Calculated properties

HfZrCN (Pmn2_1) by DFT-r2SCAN → D_calc 9.525 g/cc, average nearest-neighbor distance ⟨dNN⟩ 2.333 Å, lattice parameter a 3.249 Å, cell length b 5.634 Å, lattice parameter c 5.632 Å, average nearest-neighbor distance at the 6-coordinate Zr site 2.351 Å
MgAl2Ge2 (P-3m1) by DFT-r2SCAN → D_calc 3.779 g/cc, average nearest-neighbor distance ⟨dNN⟩ 2.585 Å, lattice parameter a 4.093 Å, lattice parameter c 6.770 Å, average nearest-neighbor distance at the 6-coordinate Mg site 2.878 Å; vs expt.: a = 4.117, c = 6.787 Å (X-ray powder diffraction)
ordered Ca0.2Sr0.8Se0.6S0.4 (Cm) by DFT-r2SCAN → D_calc 4.008 g/cc, average nearest-neighbor distance ⟨dNN⟩ 2.975 Å, lattice parameter a 13.65 Å, cell length b 6.144 Å, lattice parameter c 9.652 Å, β (conventional cell) 134.9 °
Sr2CaPt3Si6 (C2/m) by DFT-r2SCAN → D_calc 6.638 g/cc, average nearest-neighbor distance ⟨dNN⟩ 2.631 Å, lattice parameter a 7.061 Å, cell length b 12.32 Å, lattice parameter c 6.063 Å, β (conventional cell) 113.2 °
CaIn2Ga2 (P-3m1) by DFT-r2SCAN → D_calc 5.360 g/cc, average nearest-neighbor distance ⟨dNN⟩ 2.797 Å, lattice parameter a 4.617 Å, lattice parameter c 6.866 Å, average nearest-neighbor distance at the 7-coordinate Ga site 2.944 Å
SnPbTi2O6 (I4mm) by DFT-r2SCAN → D_calc 6.470 g/cc, average nearest-neighbor distance ⟨dNN⟩ 1.970 Å, lattice parameter a 5.416 Å, lattice parameter c 9.059 Å, avg. distance from Pb to its 8 NNs 2.651 Å, avg. distance from Sn to its 8 NNs 2.592 Å
PbTe (P2_1/m), 1.5 GPa by DFT-r2SCAN → D_calc 8.239 g/cc, average nearest-neighbor distance ⟨dNN⟩ 3.231 Å, average nearest-neighbor distance at the 5-coordinate Te site 3.231 Å; vs expt.: PbTe (rock salt, Fm-3m) at ambient pressure: density 8.164 g/cm³
NbPd2Pt (P4/mmm) by DFT-r2SCAN → D_calc 13.45 g/cc, average nearest-neighbor distance ⟨dNN⟩ 2.768 Å, lattice parameter a 3.914 Å, lattice parameter c 4.036 Å, average nearest-neighbor distance at the 12-coordinate Nb site 2.797 Å
SrCa3Se8 (P2) by DFT-HSE06 → D_calc 4.319 g/cc, average nearest-neighbor distance ⟨dNN⟩ 2.623 Å, lattice parameter a 8.570 Å, cell length b 4.597 Å, lattice parameter c 9.031 Å, β (conventional cell) 114.9 °
Ti2N (P6_3/mmc) by DFT-PBEsol → D_calc 4.978 g/cc, average nearest-neighbor distance ⟨dNN⟩ 2.119 Å, lattice parameter a 2.888 Å, lattice parameter c 10.14 Å, average nearest-neighbor distance at the 3-coordinate Ti site 2.119 Å; vs expt.: Ti2N (P42/mnm): density 4.913 g/cm³ (X-ray density)
NaAgAl2S4 (I-4) by DFT-HSE06 → D_calc 2.939 g/cc, lattice parameter a 5.950 Å
Cs2NaRhCl6 (Fm-3m) by DFT-r2SCAN → D_calc 3.667 g/cc, average nearest-neighbor distance ⟨dNN⟩ 2.665 Å, lattice parameter a 10.31 Å, average nearest-neighbor distance at the 6-coordinate Na site 2.788 Å